Q: What does LDA+U give for Ba2SbVO6 in Pm?
A: The net moment is 0.07 μB per atom.

Task: estimate the DFT (r2SCAN) result for hexagonal Cr2SbTe in P-6m2.
Answer: net moment 1.72 μB per atom

Task: estimate the DFT (PBEsol) result for Fe2PtNi in Pmmm.
Answer: net moment 1.60 μB per atom

Task: estimate the PBE+D2 result for a sheet of CdCl2-type nickel chloride (thickness of 2 layers).
Answer: net moment 0.67 μB per atom

Q: What does DFT (PBEsol) give for a (001) film of manganese aluminum germanide (thickness ≈ 12 Å)?
A: The net moment is 0.70 μB per atom.

Q: What does DFT (r2SCAN) give for a (100)-oriented surface of orthorhombic magnesium iron fluoride MgFeF4 in Cmmm (slab thickness = 6.7 Å)?
A: The net moment is 0.67 μB per atom.

Q: What does DFT (r2SCAN) give for L12 Ni3Fe?
A: The net moment is 1.31 μB per atom.
Experiment gives Ni3Fe (Pm-3m) a saturation moment per atom of 1.22 μB (single crystal, 300 K, atomically ordered, volume magnetization).

Q: What does DFT (PBEsol) give for nickel?
A: The net moment is 0.63 μB per atom.
Measurements on it find a saturation moment per atom of 0.6 μB (fcc).

Q: What does DFT (PBEsol) give for a (11-20)-oriented surface of hexagonal intermetallic CoAg in P-6m2 (slab thickness = 5.3 Å)?
A: The net moment is 0.88 μB per atom.

Q: What does DFT (PBEsol) give for beta-manganese monoboride?
A: The net moment is 0.87 μB per atom.
As measured, MnB (Pnma) has a saturation moment per atom of 0.96 μB (0 K).

Q: What does DFT (PBE) give for monoclinic tantalum vanadium oxide TaV3O8 in C2/m?
A: The net moment is 0.33 μB per atom.

Q: What does DFT (PBE) give for monoclinic hafnium vanadium sulfide HfVS4 in P2/m?
A: The net moment is 0.17 μB per atom.

Task: estimate the DFT (PBEsol) result for a (110) film of intermetallic MnNi2 (thickness ~8 Å, Li replacing the outermost Ni atoms).
Answer: net moment 1.40 μB per atom

Q: What does DFT (r2SCAN) give for a (110)-oriented surface of L10 NiFe (slab thickness = 10.5 Å)?
A: The net moment is 1.78 μB per atom.

Task: estimate the DFT (PBEsol) result for a (11-20)-oriented surface of delafossite PtCoO2 (slab thickness = 8.4 Å).
Answer: net moment 0.14 μB per atom

Q: What does r2SCAN0 give for spinel CdCr2Se4 in Fd-3m?
A: The net moment is 0.86 μB per atom.
In the lab, it shows a saturation moment per atom of 0.8571 μB (powder, SQUID magnetometry at low temperature).